DFT results

Calculations on LaMg3Sb3 (space group Pnma) with HSEsol yield a calculated band gap of 0.6 eV. Calculations on rhombohedral GaZn₂O₂N (space group R3m, no. 160) with HSE06 yield a calculated band gap of 2.4 eV. With r2SCAN+rVV10, we obtain for a monoclinic IrMnGd₂B₄(101) slab (space group P2₁/m, no. 11) a work function of 2.8 eV. With r2SCAN+rVV10, we obtain for a trigonal CdMg₂Cu₂Te₄(10-11) slab (space group P-3m1, no. 164) a surface energy of 0.4 J/m2. Calculations on CdZnSi2P4 (space group I-4) with r2SCANh yield a net moment of 0.0 μB/atom. With r2SCAN, for the best-conducting or the mean polarisation, we obtain for orthorhombic BePtZr (space group Pnma, no. 62) (remark: above a zero of ε1 at 0.89 eV that is too damped to count) an energy of the lowest plasmon for the best-conducting or the mean polarisation of 17.76 eV. With r2SCAN+rVV10, we obtain for LiSiB6 (space group Imma) a calculated band gap of 1.6 eV. With HSE06, we obtain for orthorhombic GaLi₂GeO₃N (space group Pmn2₁, no. 31) an energy of formation of -1.6 eV/atom. Calculations on CaCuO2 (space group Cmmm) with r2SCAN+U with independent particles and r2SCAN+U's gap yield a spread of the onset of absorption between polarisations of 1.23 eV, an electronic permittivity by independent particles of 5.81, an absorption coefficient at 589 nm of 15.70 per μm and a limiting solar efficiency of a film 50 nm thick of 13.3 %. Calculations on AlAsO4 (space group I-4) with HSE06 yield a calculated band gap of 6.6 eV. Calculations on rhombohedral SnAu₆Ge₃Si₆P₁₂ (space group R3m, no. 160) with r2SCAN yield a volume of 19 Å³/atom. Calculations on rhombohedral SnCuPdMg₂Sb (space group R3m, no. 160) with r2SCAN+rVV10 yield a net moment of 0.0 μB/atom. With PBEsol, we obtain for tetragonal AlRh₄Sc₃ (space group P4/mmm, no. 123) a net moment of 0.0 μB/atom. Calculations on orthorhombic InK₅S₄ (space group Pbca, no. 61) with r2SCAN+rVV10 yield a net moment of 0.0 μB/atom. With r2SCAN, we obtain for tetragonal BeZnSe₂ (space group P-4m2, no. 115) a net moment of 0.0 μB/atom. With r2SCAN, we obtain for an orthorhombic RhTc₈Ge(011) slab (space group Amm2, no. 38) a surface energy of 2.6 J/m2. Calculations on rhombohedral PdS₂ (space group R-3m, no. 166) with G0W0@r2SCAN yield a complexity factor of the electrons by G0W0 of 10.1, an electron mass by G0W0, in the lightest direction of 0.45 mₑ, an electron mass by G0W0, in the heaviest direction of 0.56 mₑ, an assured complexity factor of the electrons by G0W0 of 5.9 and an assured density-of-states mass of the electrons by G0W0 of 1.18 mₑ. Calculations on SrCa3Cl8 (space group Pm-3m) with MPB, on r2SCAN with the gap of HSE06 yield a shortest wavelength at which a waveguide's dispersion is anomalous of 671 nm. With Boltzmann transport with scattering in proportion to the density of states (r2SCAN's bands fitted to HSE06's, with spin-orbit coupling), we obtain for tetragonal La₂GeS (space group I4₁/amd, no. 141) (temperature: 300, bands: hse06, doping: 20) a Seebeck coefficient with 10²⁰ electrons per cm³ at 300 K, with scattering in proportion to the density of states of -1 μV/K and a Seebeck coefficient with 10²⁰ holes per cm³ at 300 K, with scattering in proportion to the density of states of -18 μV/K. In the lab, Cr2O3 (R-3c) shows a shear modulus of 129 GPa and a Young's modulus of 276 GPa (possibly elevated). Calculations on Rh2O3(II)-type Cr₂O₃ with r2SCAN+U yield a shear modulus of 127 GPa and a Young's modulus of 323 GPa. With HSE06, we obtain for rhombohedral BeBPS (space group R3m, no. 160) a calculated band gap of 2.7 eV. Calculations on Mg2HgTe3 (space group P3m1) with r2SCAN+rVV10 yield a density of 5.17 g/cm³, an energy above competing phases of 9 meV/atom and a cohesive energy of 2.71 eV/atom. Calculations on monoclinic ZrTe₂O₆ (space group P2₁/c, no. 14) with HSE06 yield a calculated least direct gap of 4.86 eV and a calculated band gap with spin-orbit coupling of 4.83 eV. Calculations on tetragonal Y₂BC₂ (space group I4/mmm, no. 139) with r2SCAN yield a phonon-limited resistivity at 300 K of 29 μΩ cm. With r2SCAN+U, we obtain for orthorhombic Cr₃LaO₆ (space group Pnma, no. 62) (temperature: 600) (remark: without scattering by spins) a lattice thermal conductivity in its best direction at 600 K by the Boltzmann equation in r2SCAN+U of 5.11 W/(m K), a mean lattice thermal conductivity with one isotope of each element at 600 K by the Boltzmann equation in r2SCAN+U of 3.88 W/(m K), a lattice thermal conductivity along a at 600 K by the Boltzmann equation in r2SCAN+U of 3.26 W/(m K), a lattice thermal conductivity along b at 600 K by the Boltzmann equation in r2SCAN+U of 5.11 W/(m K) and a lattice thermal conductivity along c at 600 K by the Boltzmann equation in r2SCAN+U of 2.96 W/(m K). Calculations on monoclinic Au₄Pd₃HgPo₄Te₆ (space group C2/m, no. 12) with r2SCAN yield a volume of 26 Å³/atom. With r2SCAN, we obtain for CaO2 (space group C2/c) a bulk modulus of 99 GPa. Calculations on orthorhombic CoFe₂Na₃As₃ (space group Pmmn, no. 59) with r2SCAN yield a volume of 19 Å³/atom. With revTPSS, we obtain for tetragonal Al₄Zn (space group I4/m, no. 87) a density of 3.65 g/cm³ and a states at Fermi level of 0.37 per eV per atom. In experiments on TiMnO3 (pyrophanite), the refractive index is 2.48 (at 589 nm, single listed index). In experiments on TiMnO3 (pyrophanite, R-3), the size of the birefringence is 0.27 (at 589 nm). Calculations on perovskite TiMnO₃ with r2SCAN+U with independent particles and r2SCAN+U's gap, at long wavelengths yield a long-wave birefringence by independent particles of 0.051 and a long-wave refractive index by independent particles of 2.51. With r2SCAN, Reuss's bound at 300 K, we obtain for Be2GeO4 (space group Pnnm) a Reuss bulk modulus at 300 K by r2SCAN of 211.2 GPa. When Pd16S7 (I-43m) is measured, the formation enthalpy is -579 kJ/mol (give or take 0.016, at 298 K, by high-temperature mixing calorimetry). Calculations on vasilite (Pd₁₆S₇) with r2SCAN yield an energy of formation of -0.3 eV/atom.